## ZrNF [F-43m], +1% uniaxial strain along [001], other dimensions held
HSE06@PBE results
calculated band gap Eg: 4.8 eV

## D019 MoCo3 [P6_3/mmc]
DFT (PBE) results
lattice constant a: 5.103 angstrom
c: 4.084 angstrom
density ρ: 9.835 g cm⁻³
average nearest-neighbour interatomic distance: 2.497 angstrom
observed: a = 5.125, c = 4.113 Å (DO19)

## InAlSb2 [R3m], +6.75% shear strain between [1-100] and [0001]
DFT (PBEsol) results
ΔE vs. the undeformed cell: 9.453 meV atom⁻¹
shearing stress (τ): 1.389 GPa

## NaAgSc2Te2Se2 [P4/mmm]
r2SCAN meta-GGA results
atomic volume: 24 Å^3/atom

## SnWO5 [Pmc2_1], -1% uniaxial strain along [001]
r²SCAN+SOC results
atomic volume: 16 Å^3/atom

## Mg3ZnO4 [Cmmm]
LAK results
total-energy difference E − E_Pmmm: -0.48 meV atom⁻¹

## bcc Fe [Im-3m]
DFT (PBE) results
density of states within about 0.2 eV of the Fermi energy: 0.960 states/eV per atom
Fermi-surface average of vF: 3.958 10⁵ m/s
DOS spin polarization near EF: 47.48 %
Voigt–Reuss–Hill shear modulus: 85.77 GPa
Hill-averaged Young's modulus: 224.7 GPa
second-order elastic constant C11: 281.8 GPa
observed: shear modulus 82 GPa (polycrystal, electrolytic), Young's modulus 210 GPa (99% Fe), C11 226 GPa (α, 298 K)

## AuSbSSe [R3m], at 2 GPa
HSE06@PBE results
calculated band gap Eg: 1.0 eV

## Cu2MgHfSe4 [P-3m1]
DFT (PBEsol) results
lattice constant a: 3.760 angstrom
c: 15.06 angstrom
density ρ: 5.817 g cm⁻³
average nearest-neighbour interatomic distance: 2.332 angstrom

## HfCoNiSi2 [C2]
r2SCAN meta-GGA results
density of states within about 0.4 eV of the Fermi energy: 0.557 states/eV per atom

## Cd3F2Br2Cl2 [Fmmm], -1% uniaxial strain along [010]
revPBE+D3 results
ΔE vs. the undeformed cell: 0.373 meV atom⁻¹
stress along the uniaxial loading direction (positive for tension): -0.407 GPa

## ZrMoSe5 [I4mm]
PET-MAD-S 1.6 (machine-learned potential) results
remark: without LO-TO splitting
highest phonon wavenumber at q = 0 (without LO–TO splitting): 292 cm^-1

## AlGaSe2Te [R3m]
r²SCAN+rVV10 results
remark: doubtful: it includes the strain energy of another functional's geometry
formation enthalpy: -0.6 eV atom⁻¹

## Cr2V2O7 [Ima2]
PBE+U results
atomic volume: 11 Å^3/atom

## Cu2InScO4 [P2/m]
DFT (PBEsol) results
Voigt–Reuss–Hill shear modulus: 38.82 GPa
Hill-averaged Young's modulus: 106.6 GPa
Poisson's ratio (Hill): 0.373
polycrystalline longitudinal sound velocity: 5.886 km/s
transverse sound velocity vt of the polycrystalline aggregate: 2.652 km/s

## Nb3Si [I-4], -0.75% biaxial strain in the (001) plane
DFT (PBE) results
density of states within about 0.4 eV of the Fermi energy: 0.815 states/eV per atom
ΔE vs. the undeformed cell: 2.030 meV atom⁻¹
average in-plane stress (tensile positive): -2.183 GPa

## ScGdO3 [P3m1]
MACE-MPA-0 (machine-learned potential) results
formation enthalpy: -3.5 eV atom⁻¹

## WMoSeTe3, sheet
rev-vdW-DF2 results
remark: doubtful
ionization potential: 4.7 eV

## BaCaHfZrO6 [Pmmm]
optB88-vdW results
atomic volume: 14 Å^3/atom

## CoNiGeSi [P2_1]
DFT-LDA results
electronic DOS g(EF): 0.449 states/eV per atom

## ZrPCl [P3m1], -1.6% biaxial strain in the (0001) plane
HSE06@PBE results
calculated Eg (direct): 2.583 eV

## In3Ga2AlAs6 [P-4m2], +2.4% uniaxial strain along [100]
DFT (PBEsol) results
c: 17.45 angstrom
density ρ: 5.178 g cm⁻³
average nearest-neighbour interatomic distance: 2.520 angstrom
smallest first-neighbour distance of arsenic: 2.477 angstrom
maximum first-shell bond length around arsenic: 2.631 angstrom
strain averaged over the two transverse directions: -0.612 %

## Sc3AlN4 [Pm], -3% biaxial strain in the (010) plane
DFT (PBE) results
lattice constant a: 4.388 angstrom
b-axis lattice constant: 3.714 angstrom
c: 6.133 angstrom
density ρ: 3.620 g cm⁻³
average nearest-neighbour interatomic distance: 2.053 angstrom
smallest first-neighbour distance of scandium: 2.057 angstrom

## MnP-type NiSi [Pnma], +0.8% biaxial strain in the (001) plane
DFT (PBE) results
maximum first-shell bond length around nickel: 2.706 angstrom
strain perpendicular to the (001) plane: -0.836 %

## Ga3InAlN5 [Cm]
PET-OMAD-S+D3(BJ) (machine-learned potential) results
lowest zone-center optical phonon frequency (negative if imaginary): 93.71 cm^-1

## Ba2TiSnO6 [P4mm], +0.5% biaxial strain in the (001) plane
DFT (PBE) results
atomic volume: 14 Å^3/atom

## CrAsSe4, ultrathin sheet, -1.5% biaxial strain in its plane
DFT (PBEsol) results
work function φ: 5.3 eV

## MgCoCrO4 [Pnma]
PBE+U results
formation enthalpy: -2.1 eV atom⁻¹

## Sc3InAl2N6 [C2]
DFT-LDA results
atomic volume: 10 Å^3/atom

## KBiZr2O6 [Amm2]
SevenNet-l3i5 (machine-learned potential) results
atomic volume: 15 Å^3/atom

## MgZnF4 [Cmmm], +4.5% shear strain between [010] and [001]
DFT (PBEsol) results
calculated band gap Eg: 4.7 eV

## Fe3Si [Fm-3m]
DFT-LDA results
atomic volume: 10 Å^3/atom
observed: volume 11.24 Å³/atom (diffraction)